First-principles data

Q: What does HSE06@PBE give for a sheet of Ge1 P1 [No. 12] (2 layers)?
A: The computed band gap is 1.22 eV.
When bulk Ge1 P1 (C2/m) is measured, the band gap is 0.9 eV.

Task: estimate the rev-vdW-DF2 result for the (100) surface of AgPt3Au2 [C2] (4.6 Å film) (remark: doubtful: it includes the strain energy of another functional's geometry).
Answer: surface energy 1.40 J/m2

Task: estimate the DFT (PBE) result for Al1 Fe2 Mn1 [No. 71] (under +0.75% of biaxial strain in the (100) plane ({110} on the underlying cubic axes)).
Answer: largest spin moment on one atom 2.177 μB

Q: What does PBE+D3(BJ) give for a sheet of InS [P-6m2] (3 layers)?
A: The mean distance to the nearest neighbour is 2.529 Å, the height between the outermost atoms is 21.24 Å and the mean spacing of the layers is 8.035 Å.

Q: What does DFT (PBE) give for the (100) facet of As2 Na2 Pd1 [No. 63] (12.0 Å film)?
A: The surface energy is 0.29 J/m2.

Task: estimate the r2SCAN+D3(BJ) result for a neutral Se-site vacancy in Mo2 S2 Se1 Te1 [No. 156] (24-atom cell, from the pure elements).
Answer: formation energy 3.24 eV

Q: What does PET-MAD-S 1.6 (machine-learned potential) give for the (11-20) facet of C1 N1 Nb1 W1 [No. 156] (8.8 Å film)?
A: The surface energy is 3.29 J/m2.

Task: estimate the DFT (PBE) result for a (11-20) film of CsRbI2 (about 11 Å thick ({110} on the underlying cubic axes)).
Answer: computed band gap 3.43 eV

Q: What does DFT (PBE) give for a neutral C interstitial in TaW3N4 [C2] (24-atom cell, from the pure elements)?
A: The formation energy is 3.74 eV.

Q: What does PET-OMat-S (machine-learned potential) give for B substituting for Si (site 4 of 8) in SnGe3Si8 [P3m1] (1 in 24)?
A: The substitution energy is 0.67 eV.

Q: What does DFT (LDA) give for the (110) facet of rock salt SnSe (12.6 Å film)?
A: The surface energy is 0.42 J/m2.

Q: What does DFT (PBEsol) give for a (001) film of Cr (about 10 Å thick, with Ni for the outermost Cr)?
A: The density of states within about 0.2 eV of the Fermi level is 1.212 states/eV per atom, the spin polarisation near the Fermi level is -2.57 % and the largest spin moment on one atom is 0.542 μB.